crystal & symmetry & system & functional & modulus of rigidity (G) [GPa] & Young's modulus E [GPa] & expt. \\
\hline
hexagonal PbYb$_{2}$ & #194 & - & r2SCAN & 25.9 & 64 & - \\
cubic RhTcTa$_{2}$ & #225 & - & r2SCAN & 63 & 176 & - \\
BaThAs2 & P63/mmc & - & r2SCAN+rVV10 & 36 & 90.6 & - \\
Rh5Pd3P4 & P-43m & - & r2SCAN & 73 & 196 & - \\
orthorhombic GaIr$_{2}$Lu & #63 & - & r2SCAN & 54 & 146 & - \\
tetragonal TaGdGe & #129 & - & r2SCAN & 60 & 151 & - \\
tetragonal Cu$_{2}$BaSe$_{2}$ & #139 & spin polarisation off & r2SCAN & 22 & 60 & - \\
tetragonal OsNbTa & #107 & - & r2SCAN & 94 & 253 & - \\
hexagonal TaLi$_{3}$S$_{4}$ & #186 & - & r2SCAN & 8 & 22 & - \\
AlB2-type titanium diboride & - & - & r2SCAN & 266.5 & 596 & shear modulus 241 GPa (ceramic, ultrasonic velocity), Young's modulus 565 GPa (polycrystal, 293 K, evaluated trend of published measurements) \\
monoclinic NbEu$_{2}$LaO$_{6}$ & #14 & - & r2SCAN & 52 & 138 & - \\
orthorhombic IrTaB & #51 & - & PBE & 142 & 368 & - \\
tetragonal ErLiO$_{2}$ & - & - & PBE & 56 & 142 & - \\
B2 CdLa & - & - & r2SCAN & 18 & 49 & - \\
cubic RhBiS & #198 & - & r2SCAN+rVV10 & 69 & 175 & - \\
tetragonal Al$_{4}$CoY$_{2}$Si$_{2}$ & #139 & - & r2SCAN & 76 & 183 & - \\
trigonal Si$_{4}$BiAs$_{3}$ & #164 & - & r2SCAN+rVV10 & 22 & 55 & - \\
tetragonal GaRu$_{4}$V$_{2}$As & #123 & - & r2SCAN & 123 & 316 & - \\
tetragonal TaK$_{2}$O$_{3}$F & #107 & - & r2SCAN & 42 & 108 & - \\
trigonal Tl$_{2}$C$_{15}$F$_{2}$ & #150 & - & r2SCAN+rVV10 & 68 & 166 & - \\
Ruddlesden-Popper Sr3Cr2O7 & I4/mmm & - & PBE & 79.1 & 200 & - \\
alpha-quartz BeF2 & P3121 & - & PBE & 23 & 48 & - \\
delafossite CoPdO2 & R-3m & - & r2SCAN & 97 & 254 & - \\
Zr6Rh2Au & I4/mcm & - & r2SCAN & 17 & 48 & - \\
elpasolite InNaK$_{2}$F$_{6}$ & - & - & r2SCAN & 26 & 65 & - \\
tetragonal Pt$_{2}$IrTi & #123 & - & r2SCAN & 149.3 & 381 & - \\
monoclinic TlP$_{4}$F & #11 & - & r2SCAN+rVV10 & 19 & 48 & - \\
tetragonal Cr$_{2}$O$_{5}$P & #141 & - & PBE & 37 & 103 & - \\
trigonal AlCuNi & #164 & - & r2SCAN & 54 & 146 & - \\
trigonal Al$_{2}$BaKSi$_{2}$ & #164 & - & r2SCAN & 31 & 74 & - \\
cubic Tc$_{2}$TaHf & #225 & - & r2SCAN & 103 & 269 & - \\
cubic AgIrGdH$_{6}$ & #216 & - & r2SCAN & 16 & 44 & - \\